Simulation summary

Crystal	Symmetry	Method	Remark	Result	experiment
L12 VIr3	-	SOGGA	-	average DOS within approximately ±0.4 eV of the Fermi level 0.662 states/eV per atom	-
Sb (antimony)	I41/amd, no. 141	r2SCAN	doubtful: the k-mesh, or the interpolation on it, may be too coarse	lattice parameter along the a axis 6.020 Å; c-axis lattice parameter 3.217 Å	-
post-perovskite magnesium metagermanate	-	revM11	-	calculated band gap Eg 10.71 eV	MgGeO3 (Pbca): optical gap = 5.68 eV (polycrystal, 295 K, diffuse reflectance)
Sr4Hg3Ga	Pmm2, no. 25	r2SCAN	-	lattice parameter along the a axis 4.353 Å; lattice constant b 4.937 Å; c-axis lattice parameter 12.19 Å; crystal density 6.480 g/cm³; mean NN distance 3.208 Å; average distance from Sr to its 7 nearest neighbors 3.410 Å	-